First-principles data

We ran r2SCAN on dihafnium nitride [No. 164] and found that its cell volume per atom is 15.5 Å^3/atom.
We ran r2SCAN on Ni₂In₃ [No. 164] and found that its cell volume per atom is 17.6 Å^3/atom. When it is measured, the volume is 17.65 Å³/atom (diffraction).
We ran r²SCAN+rVV10 on AgHgSeBr [No. 51] and found that its cell volume per atom is 27.4 Å^3/atom.
We ran r²SCAN+rVV10 on zincblende Ge₀.₅Si₀.₅ [No. 216] and found that its cell volume per atom is 21.2 Å^3/atom.
When Y₂O₂(TeO₃) [No. 11] is calculated with r2SCAN, the cell volume per atom is 15.5 Å^3/atom.
When InTiSeBr₅ [No. 3] is calculated with r²SCAN+rVV10, the cell volume per atom is 28.9 Å^3/atom.
When Sc2MnRh5B2 [P4/mbm] is calculated with r2SCAN, the cell volume per atom is 13.3 Å^3/atom. In experiments on it, the volume is 13.43 Å³/atom (diffraction).
We ran r²SCAN+rVV10 on platinum(II) sulfide [No. 131] and found that its cell volume per atom is 18.4 Å^3/atom. As measured, it has a volume of 18.36 Å³/atom (diffraction).
We ran r2SCAN on SrSnN₂ [No. 166] and found that its cell volume per atom is 14.4 Å^3/atom.
We ran r²SCAN+rVV10 on RaSeS [No. 69] and found that its cell volume per atom is 31.5 Å^3/atom.
We ran r²SCAN+rVV10 on Ca₄Bi₂Se [No. 122] and found that its cell volume per atom is 29.6 Å^3/atom.
We ran r2SCAN on HfCo₂SiC [No. 63] and found that its cell volume per atom is 11.8 Å^3/atom.
We ran r2SCAN on GdNiAs [P-6m2] and found that its cell volume per atom is 18.6 Å^3/atom.
We ran HSE06+D3 on TlBi2O2Cl5 [Cc] and found that its cell volume per atom is 21.9 Å^3/atom.
We ran r2SCAN on KBaFe₂O₆ [No. 166] and found that its cell volume per atom is 12.5 Å^3/atom.
When YGaGeO5 [Pbam] is calculated with r2SCAN, the cell volume per atom is 10.9 Å^3/atom.
When Ba₃Rh₇B₆ [No. 22] is calculated with r2SCAN, the cell volume per atom is 15.3 Å^3/atom.
When TmIn2 [Cmmm] is calculated with r2SCAN, the cell volume per atom is 24.4 Å^3/atom.
We ran HSE06+D3 on YOAt [No. 166] and found that its cell volume per atom is 23.3 Å^3/atom.
We ran r2SCAN on ReOsAl3Si [Amm2] and found that its cell volume per atom is 13.6 Å^3/atom.
When indium(I) chloride [No. 129] is calculated with r²SCAN+rVV10, the cell volume per atom is 28.4 Å^3/atom. In experiments on InCl (P213), the volume is 29.56 Å³/atom (diffraction).
We ran r2SCAN on TiIr₂Be₂ [No. 139] and found that its cell volume per atom is 12.4 Å^3/atom.
When lanthanum nitride [No. 152] is calculated with r2SCAN, the cell volume per atom is 18.7 Å^3/atom. When LaN (Fm-3m) is measured, the volume is 18.62 Å³/atom (diffraction).
We ran r2SCAN on CsKGeO₃ [No. 12] and found that its cell volume per atom is 19.6 Å^3/atom.
When Li₂Ba₂Ge₃ [No. 63] is calculated with PBE, the cell volume per atom is 26.5 Å^3/atom.
We ran r2SCAN on Heusler Co₂ZrSn [No. 225] and found that its cell volume per atom is 15.3 Å^3/atom. When it is measured, the volume is 15.13 Å³/atom (diffraction).
When gallium oxychloride [No. 129] is calculated with r²SCAN+rVV10, the cell volume per atom is 18.5 Å^3/atom.
When TiSeS [P3m1] is calculated with rev-vdW-DF2, the cell volume per atom is 20.7 Å^3/atom.
We ran r²SCAN+rVV10 on perrhenyl fluoride [No. 36] and found that its cell volume per atom is 14.2 Å^3/atom.
We ran r²SCAN+rVV10 on TlGeSbO₆ [No. 149] and found that its cell volume per atom is 11.8 Å^3/atom.
We ran r2SCAN on Ba₂Sc₂Cu₁₃ [No. 164] and found that its cell volume per atom is 19.7 Å^3/atom.
We ran r2SCAN on C₁₁H₆O₁₀ [No. 14] and found that its cell volume per atom is 11.9 Å^3/atom.